DFT results

LiCaVO4 (#74) / r2SCAN meta-GGA / E_form -2.8 eV per atom
Sc16O21 (P-1) / r2SCAN meta-GGA / E_form -3.6 eV per atom
RbSnF3 (#62) / r2SCAN+rVV10 / E_form -2.7 eV per atom
SbF3 (#5) / r2SCAN+rVV10 / E_form -2.5 eV per atom [measured: SbF3 (Ama2): formation enthalpy = -907 kJ/mol, or -2.35 eV/atom]
YPt5P (#123) / r2SCAN meta-GGA / E_form -0.9 eV per atom
CoNbO4 (I41md) / r2SCAN+U / E_form -2.2 eV per atom
Zr2CuSb3 (#115) / r2SCAN+rVV10 / E_form -0.5 eV per atom
PdGeO3 (#51) / r2SCAN+rVV10 / E_form -1.2 eV per atom
rhombohedral BaTiO3 / r2SCAN+rVV10 / E_form -3.5 eV per atom [measured: BaTiO3 (P4mm): formation enthalpy = -1659.8 kJ/mol (298 K)]
Re2Al3Si (#99) / GGA-PBEsol / E_form -0.4 eV per atom
Sn2P2S6 (#148) / HSE06+D3 / E_form -0.4 eV per atom
AcCuO3 (#221) / r2SCAN meta-GGA / E_form -2.3 eV per atom
3R-CuScO2 / r2SCAN meta-GGA / E_form -2.6 eV per atom
Sr2AcN2Cl (#164) / r2SCAN meta-GGA / E_form -1.5 eV per atom
RbGeAs (#186) / r2SCAN meta-GGA / E_form -0.4 eV per atom
LiAsP2O7 (#1) / r2SCAN meta-GGA / E_form -2.1 eV per atom
Sr2InGe (Amm2) / r2SCAN+rVV10 / E_form -0.7 eV per atom
Na2HfSe3 (C2/c) / r2SCAN+rVV10 / E_form -1.5 eV per atom
LuPaO4 (#166) / r2SCAN meta-GGA / E_form -4.0 eV per atom
TeO2 (#14) / r2SCAN meta-GGA / E_form -1.1 eV per atom [measured: TeO2 (P41212): formation enthalpy = -322.7 kJ/mol]
K3PtH6 (Fm-3m) / r2SCAN meta-GGA / E_form -0.3 eV per atom
Cs2SnGeBr6 (#11) / r2SCAN meta-GGA / E_form -1.3 eV per atom
SrPd2Ge2 (#139) / r2SCAN meta-GGA / E_form -0.7 eV per atom
Mg5B (P6/mmm) / GGA-PBE / E_form 0.3 eV per atom
LiSbTeO6 (#146) / r2SCAN meta-GGA / E_form -1.4 eV per atom
Ba2Cd3P (#155) / r2SCAN meta-GGA / E_form -0.6 eV per atom
RbSb4F13 (#82) / r2SCAN meta-GGA / E_form -2.5 eV per atom
(HF)3(NF3) (#146) / r2SCAN+D4 / E_form -1.2 eV per atom
TmCuGaO4 (R3m) / r2SCAN meta-GGA / E_form -2.3 eV per atom
LiNi4Sn4Ge (#156) / r2SCAN meta-GGA / E_form -0.2 eV per atom
GaOF (#62) / r2SCAN+D4 / E_form -2.5 eV per atom
LiAs3O4Cl2 (#9) / r2SCAN+rVV10 / E_form -1.4 eV per atom